HSE06+D3 gives AgLiTe2F10 [P-1, triclinic] a calculated smallest direct band-gap energy Eg,dir of 5.62 eV and a mass per unit volume of 4.42 g/cm³.
Experimentally, CuI (F-43m) has a band gap of 3.12 eV. HSE06 predicts that CuI (copper iodide) [P4/nmm, tetragonal] has a calculated smallest direct band-gap energy Eg,dir of 2.86 eV.
r2SCAN gives CaHgO2 (calcium mercury oxide) [P63/mmc, hexagonal] a cell volume per atom of 17 Å3/atom.
PBE predicts that NpCo2Si2 [I4/mmm] has a cell volume per atom of 15 Å3/atom.
PBE gives Li2MnF4 [Pc] a mass per unit volume of 2.40 g/cm³, an energy relative to competing phases of 55 meV/atom and an E_coh per atom of 4.31 eV per atom.
PBE force theorem, Monte Carlo predicts that the Mn-Au compound MnAu2 [I4/mmm, tetragonal] (transition: Curie) has a TC (magnetic force theorem) of 724 K.
HSE06 gives Pa2O5 (protactinium oxide) [R-3m, rhombohedral] a calculated band-gap energy of 2.9 eV.
HSE06 gives LiSrI3 (lithium strontium iodide) [P3m1, trigonal] a calculated band-gap energy of 4.2 eV.
PBE gives CaMgAu [Pnma] a cell volume per atom of 24 Å3/atom.
the Wannier-Mott model (on r2SCAN's masses and permittivity) predicts that Rb2Sn2O3 [I213] (remark: by the Wannier-Mott model) has a calculated exciton binding energy Eb accounted for in the optical band gap of 0.13 eV.
r2SCAN gives the Eu-Cu compound EuCu2 [Imma, orthorhombic] a magnetic moment per atom of 2.4 μ_B/atom.
r2SCAN gives EuRhAs (europium rhodium arsenide) [Pnma, orthorhombic] an E_f of -1.0 eV per atom.
r2SCAN+rVV10 gives CsNaSn2Se5 (cesium sodium tin selenide) [C2, monoclinic] an E_f of -0.8 eV per atom.
HSE06 predicts that Ba3Li4Si2N6 [C2/m, monoclinic] has a calculated band-gap energy of 2.7 eV.
r2SCAN+U gives NiAl(BO3)2 [P-1] an E_f of -2.4 eV per atom.
r2SCAN+U gives Cs3CoO5 [Immm, orthorhombic] a magnetic moment per atom of 0.0 μ_B/atom.